Computed values

In the lab, unstrained ZnAl2O4 (Fd-3m) shows a volume of 9.44 Å³/atom (diffraction). zinc aluminate spinel (Fd-3m, cubic) (+1.5% biaxial strain in the (001) plane) was studied in rigid-ion Morse (force field), where its volume equals 9.4 Å³/atom.
lutetium iron boride (LuFeB4) (Pbam, orthorhombic) was studied in DFT-PBE, where its largest spin moment on one atom equals 0.000 μB.
tin monoxide (Pmn2_1, orthorhombic) was studied in DFT-PBE (remark: doubtful: it includes the strain energy of another functional's geometry), where its energy relative to the Cmc21 structure equals -51.79 meV/atom.
Within DFT-PBEsol, scandium gallium oxide (ScGaO3) (P6_3/mmc, hexagonal) is found to have a mean electron effective mass of 0.37 m_e.
Within DFT (r2SCAN), AsIn5P4 (Cm, monoclinic) is found to have a lattice constant a of 13.94 Å, a lattice constant b of 4.205 Å, a lattice constant c of 10.30 Å, a density of 4.885 g/cm³, a mean distance to the nearest neighbour of 2.565 Å and a β of the conventional cell of 119.5 °.
BiGeSbTe4 (I-4m2) was studied in DFT (r2SCAN), where its volume equals 32.9 Å³/atom.
Within SevenNet-0 (machine-learned potential), iron cobalt palladium boride (Fe2CoPdB2) (Cm, monoclinic) is found to have a formation energy of -0.20 eV/atom.
GeSi2Sn (Pmm2, orthorhombic) (-1.6% biaxial strain in the (001) plane) was studied in DFT-PBEsol, where its energy relative to the unstrained cell equals 4.848 meV/atom and its mean in-plane stress, positive in tension equals -2.023 GPa.
zeta′-Au5Sn (+0.8% biaxial strain in the (10-10) plane) was studied in DFT (LDA), where its density of states within about 0.2 eV of the Fermi level equals 0.260 states/eV per atom and its mean in-plane stress, positive in tension equals 1.460 GPa.
the Fe-Pt-Ni compound Fe2PtNi5 (P4/mmm, tetragonal) was studied in DFT-PBEsol, where its formation energy equals -0.11 eV/atom.
cadmium tin sulfide (CdSn3S4) (P4mm, tetragonal) (at 6 GPa) was studied in DFT (r2SCAN), where its density of states within about 0.2 eV of the Fermi level equals 0.209 states/eV per atom.
Within DFT-PBE, the Li-In compound LiIn2 (P-3m1, trigonal) is found to have a volume of 23.1 Å³/atom.